Pb2BiInS5 [Cmc21]
functional: DFT-PBEsol
remark: doubtful
CBM effective mass: 0.24 mₑ

lead thiosilicate [Ama2, no. 40]
functional: AM05
CBM effective mass: 0.85 mₑ

C12H8AgN5O3 [C2], at 6 GPa
functional: rVV10
CBM effective mass: 1.75 mₑ

C10H16N2O3Se4 [C2/c, no. 15]
functional: rVV10
CBM effective mass: 4.72 mₑ

Cd4Zn4Se7Te [P3m1, no. 156]
functional: DFT (r2SCAN)
remark: doubtful: the gap is so narrow that the bands may be inverted
CBM effective mass: 0.10 mₑ

Ta2Pd2AlIn [P-4m2, no. 115]
functional: DFT-PBEsol
remark: doubtful: the gap is so narrow that the bands may be inverted
CBM effective mass: 0.25 mₑ

Sr2LaNbO6 [C2/m, no. 12]
functional: DFT-PBEsol
remark: doubtful
CBM effective mass: 0.87 mₑ

tetragonal silver gallium sulfide, +1.2% biaxial strain parallel to (100)
functional: hybrid DFT (HSE06)
CBM effective mass: 0.19 mₑ

bismuth sulfide [P31c, no. 159]
functional: DFT (r2SCAN)
CBM effective mass: 0.25 mₑ
expt.: Bi2S3 (Pnma): electron mass = 0.76 m_e (polycrystal, 3.4e+19 carriers per cm³, 295 K)

C32H22O2 [P21/c, no. 14], pressurized to 2 GPa
functional: r2SCAN+D3(BJ)
CBM effective mass: 1.21 mₑ

SnC [P63mc]
functional: TPSS
CBM effective mass: 0.07 mₑ

C6H12N2S4 [P-1]
functional: rMGGAC
CBM effective mass: 0.71 mₑ

Na4AuH3 [Fmmm, no. 69]
functional: DFT-PBEsol
CBM effective mass: 0.35 mₑ

Sr3Ca3HfO8 [C2/m, no. 12], under uniaxial strain of +2% in the [001] direction
functional: DFT-PBEsol
CBM effective mass: 0.67 mₑ

Au4AlGa3Te8 [P1, no. 1], at the lattice parameters of Ag4AlGa3Te8
functional: DFT-PBEsol
remark: doubtful: the gap is so narrow that the bands may be inverted
CBM effective mass: 0.12 mₑ

InGa5Te3Se3 [Cm, no. 8], +0.5% biaxial strain parallel to (001)
functional: r2SCAN+D3(BJ)
CBM effective mass: 0.27 mₑ

SrZrN2 [I-42d, no. 122], pressurized to 6 GPa
functional: DFT (r2SCAN)
CBM effective mass: 0.72 mₑ

HgMg4Se2Te3 [R3m], -1.6% uniaxial strain along [11-20]
functional: hybrid DFT (HSE06)
CBM effective mass: 0.16 mₑ

CaTlInPbI6 [R3, no. 146]
functional: SCAN
CBM effective mass: 0.82 mₑ

Cs2InSb [P21/m, no. 11], under uniaxial strain of -1% in the [010] direction
functional: hybrid DFT (HSE06)
remark: doubtful
CBM effective mass: 0.59 mₑ

C14H4S12 [P-1], -1.2% biaxial strain in the (010) plane
functional: rVV10
remark: doubtful
CBM effective mass: 2.36 mₑ

Mg2Hg2Zn3S7 [Cm, no. 8]
functional: DFT-PBEsol
CBM effective mass: 0.16 mₑ

orthorhombic yttrium chromite, under uniaxial strain of +1.6% in the [100] direction
functional: DFT-PBEsol
remark: not the ground state; doubtful: the result may have an error that comes from the set-up or the analysis
CBM effective mass: 1.66 mₑ

NaBaSrO6At [F-43m]
functional: hybrid DFT (HSE06)
CBM effective mass: 0.46 mₑ